Pt₄GaGe in P4/mmm was studied in DFT (r2SCAN), where its electrons per atom (filled shells, Pt 5d) equals 9.0, its band centre from the Fermi level (filled shells, Pt 5d) equals -3.77 eV, its electrons per atom (filled shells, Ga 4s) equals 1.2, its band centre from the Fermi level (filled shells, Ga 4s) equals -8.04 eV, its electrons per atom (filled shells, Ga 4p) equals 2.3 and its band centre from the Fermi level (filled shells, Ga 4p) equals -4.71 eV.
V₂RhPt₈ in C2/m was studied in r2SCAN + SOC, where its magnetic anisotropy constant equals 2.82 MJ/m³, its magnetic anisotropy energy equals 1.4 meV per magnetic atom and its spin magnetisation equals 0.12 T.
CuCoV₄O₁₂ in P1 was studied in r2SCAN+U, where its elastic constant (C24) equals 4.9 GPa, its elastic constant (C25) equals -1.4 GPa, its elastic constant (C26) equals 15.7 GPa, its elastic constant (C34) equals 5.5 GPa, its elastic constant (C35) equals 14.8 GPa and its elastic constant (C36) equals 0.2 GPa.
Within r2SCAN+rVV10, RbPdTe in C2/m is found to have a permittivity at 633 nm (ε1) of 2.8 and a permittivity at 633 nm (ε2) of 1.9.
Within DFT (r2SCAN), the 193Ir Mössbauer spectrum of YNi2Ir3 in P6/mmm is found to have an isomer shift against Ir metal (Ir) of 1.36 mm/s.
Within DFT (r2SCAN), Zr3GaN in Cmcm is found to have a volume of 17.2 Å³ per atom.
Cs₂RbAcCl₆ in C2/m was studied in r2SCAN+rVV10, where its distance to the next valence band equals 0.00 eV.
ZrNiPd₂ in P4/mmm was studied in DFT (r2SCAN), where its colour CIELAB (L*) equals 84, its colour CIELAB (a*) equals -1, its colour CIELAB (b*) equals 3 and its colour CIELAB (C*) equals 3.
Within r2SCAN+U, K₂NpCl₆ in C2/m is found to have a formation energy of -2.21 eV per atom.
RbLiMgO₂ in C2/m was studied in DFT (r2SCAN), where its volume equals 13.9 Å³ per atom.
AcNiOsO6 in P312 was studied in r2SCAN+U, where its calculated least direct gap equals 0.32 eV and its calculated band gap with spin-orbit coupling equals 0.08 eV.
Within DFT (r2SCAN), ScHfIr6 in P4/mmm is found to have an absorption of a small sphere in water (400 to 700 nm) of 13 μm²/μm³ and an absorption of a small sphere in water (700 to 1350 nm) of 4.1 μm²/μm³.
Y₃Zn₂Si₄ in C2/m was studied in DFT (r2SCAN), where its mean interband ε2 from 800 to 2500 nm equals 23.
Rb₂Cr(SO₄)₂·6H₂O in P2₁/c was studied in r2SCAN+U shifted to the HSE06 gap, where its onset of direct absorption at 1 per μm equals 6.37 eV, its calculated onset above band gap equals 2.48 eV, its onset of direct absorption at 10 per μm equals 9.08 eV, its direct absorption at 589 nm equals 0.00 per μm and its efficiency of an ideal solar cell 0.5 μm thick by direct absorption equals 0.0 %.
Experimentally, SiSe2 (phase not stated) has a density of 3.665 g/cm³. Within r2SCAN+rVV10, SiSe₂ in P2₁/c is found to have a shear modulus of 9.3 GPa, a Young's modulus of 23.6 GPa, a Poisson ratio of 0.27, a density of 3.87 g/cm³, a hydrostatic bulk modulus of 15.8 GPa and a universal anisotropy index of 7.7.
CaZr₄Se₈ in R3̄m was studied in r2SCAN+rVV10, where its formation energy equals -1.69 eV per atom.
ZrCu2Al2 in P4/nmm was studied in DFT (r2SCAN), where its shear modulus equals 49.8 GPa, its Young's modulus equals 132 GPa, its Poisson ratio equals 0.33, its density equals 5.83 g/cm³, its hydrostatic bulk modulus equals 128 GPa and its universal anisotropy index equals 0.90.
Ba₂Pd₄ZnSb₃ in P4̄m2 was studied in DFT (r2SCAN), where its electrons per atom (filled shells, Ba 5p) equals 6.0, its band centre from the Fermi level (filled shells, Ba 5p) equals -13.42 eV, its electrons per atom (filled shells, Pd 4d) equals 9.4, its band centre from the Fermi level (filled shells, Pd 4d) equals -3.10 eV, its electrons per atom (filled shells, Zn 3d) equals 10 and its band centre from the Fermi level (filled shells, Zn 3d) equals -7.44 eV.
Within DFT (r2SCAN), RbGa(SeO₄)₂ in P3̄ is found to have a distance to the next valence band of 0.00 eV.
Within DFT (r2SCAN), Au8Ga2Sn in C2/m is found to have an absorption of a small sphere in water (400 to 700 nm) of 17 μm²/μm³ and an absorption of a small sphere in water (700 to 1350 nm) of 2.8 μm²/μm³.
PdZnAl in I4mm was studied in DFT (r2SCAN), where its electrons per atom (filled shells, Pd 4d) equals 9.4, its band centre from the Fermi level (filled shells, Pd 4d) equals -3.88 eV, its electrons per atom (filled shells, Zn 3d) equals 9.9, its band centre from the Fermi level (filled shells, Zn 3d) equals -7.81 eV, its electrons per atom (filled shells, Al 3p) equals 2.6 and its band centre from the Fermi level (filled shells, Al 3p) equals -4.14 eV.
Al₂SnO(BO₃)₂ in R32 was studied in DFT (r2SCAN), where its electron effective mass equals 2.00 electron masses.
Within DFT (r2SCAN), A15 Mo₃Os in Pm3̄n (remark: metallic, and in good metals electrons carry most of the heat) is found to have an electronic thermal conductivity by Wiedemann Franz at 300 K of 11 W/(m K), a bulk over shear modulus of 2.39, a longitudinal sound speed of 6.07 km/s, a transverse sound speed of 3.14 km/s, a mean sound speed of 3.52 km/s, a Debye temperature of 422 K and a minimum lattice thermal conductivity of 1.1 W/(m K).
In the lab, BeSe (F-43m) shows an electronic permittivity of 6.1. Within r2SCAN shifted to the HSE06 gap, BeSe in P4₂/mnm is found to have a refractive index at long wavelengths of 2.31, an electronic permittivity of 5.34, a refractive index at 589 nm of 2.39, a birefringence at long wavelengths of 0.028, a birefringence at 589 nm of 0.035 and a Abbe number of 24.